Calculated properties

compound & space group & case & functional & remark & result & experimental value \\
\hline
AuPtIrMn & #47 & - & HSEsol & - & calculated band gap 0.0 eV & - \\
Sn2Ni & #140 & - & DFT (PBEsol) & - & volume 18 Å³/atom & - \\
AlIn5P4As2 & #156 & - & DD-RSH-CAM & - & calculated band gap 1.3 eV & - \\
Cu4BaAs2 & #166 & - & r2SCAN+rVV10 & - & density of states within about 0.2 eV of the Fermi level 0.234 states/eV per atom & - \\
AuPt2 & #71 & - & DFT (PBEsol) & - & formation energy 0.1 eV/atom & - \\
NiWO4 & P-1 & - & hybrid DFT (HSE06) & not the ground state; without LO-TO splitting & highest zone-center phonon frequency 915 cm-1 & NiWO4 (wolframite, monoclinic P2/c): highest zone-centre phonon 890 cm⁻¹ (powder, Raman spectroscopy) \\
TiSn2C3 & P63mc & - & DFT (PBEsol) & - & bulk modulus 145 GPa & - \\
VFe4AlSn2 & R-3m & - & PET-OMat-S (machine-learned potential) & - & formation energy 0.0 eV/atom & - \\
NaO (sodium peroxide) & #136 & - & hybrid DFT (HSE06) & - & calculated smallest direct gap 4.012 eV; median energy of the optical transitions 10.91 eV & - \\
In2Zr4CO & #164 & - & DFT (PBEsol) & without LO-TO splitting & highest zone-center phonon frequency 591 cm-1 & - \\
ZrW2S5Se & Cm & at 6 GPa & r2SCAN+rVV10 & - & lattice constant a 12.79 Å; lattice constant b 3.284 Å; lattice constant c 8.180 Å; density 7.068 g/cm³; mean distance to the nearest neighbour 2.435 Å; shortest distance from Zr to its first shell of neighbours 2.441 Å & - \\
AlGaCu2OSe3 & #1 & - & SevenNet-0 (machine-learned potential) & - & shear modulus (Hill average) 20.29 GPa; Young's modulus (Hill average) 50.01 GPa; Poisson's ratio (Hill average) 0.233; longitudinal speed of sound in a polycrystal 3.367 km/s; transverse speed of sound in a polycrystal 1.987 km/s; elastic Debye temperature 244.6 K & - \\